{"formula": "TlMgAlCl6", "sg": "P312", "xc": "r2SCAN", "theoretical E_gap [eV]": 5.0}
{"formula": "Ta3As", "sg": "Pm-3n", "case": "cell parameters taken from V3As", "xc": "HSEsol", "theoretical E_gap [eV]": 0.0}
{"formula": "Ti6BAs2", "sg": "P-62m", "xc": "HSE06", "theoretical E_gap [eV]": 0.0}
{"formula": "LaAlS2", "sg": "Pmn21", "xc": "mBEEF", "theoretical E_gap [eV]": 1.4}
{"formula": "RbHg2InSe4", "sg": "I222", "xc": "AM05", "theoretical E_gap [eV]": 1.5}
{"formula": "NaTaOCl4", "sg": "C2", "case": "-2.4% (100) biaxial strain, out-of-plane dimension fixed", "xc": "LDA", "theoretical E_gap [eV]": 2.5}
{"formula": "FePd4Au", "sg": "Pmmm", "xc": "HSE06", "theoretical E_gap [eV]": 0.0}
{"formula": "AgAlS2", "sg": "R-3m", "xc": "HSE06", "theoretical E_gap [eV]": 2.6, "experiment": "AgAlS2 (I-42d): band gap 3.13 eV (single crystal, room-temperature gap)"}
{"formula": "VIr2Rh", "sg": "P4/mmm", "case": "-2% equibiaxial strain in (110)", "xc": "optB88-vdW", "theoretical E_gap [eV]": 0.0}
{"formula": "Ba2HfS2Te2", "sg": "I4/mmm", "xc": "HSE06", "theoretical E_gap [eV]": 0.8}
{"formula": "Sr8RuIr3", "sg": "Pm-3m", "xc": "HSE06", "theoretical E_gap [eV]": 0.0}
{"formula": "K2Li2SeTe", "sg": "P4mm", "case": "+2.4% uniaxial strain along [110], other dimensions held", "xc": "HSE06", "theoretical E_gap [eV]": 3.2}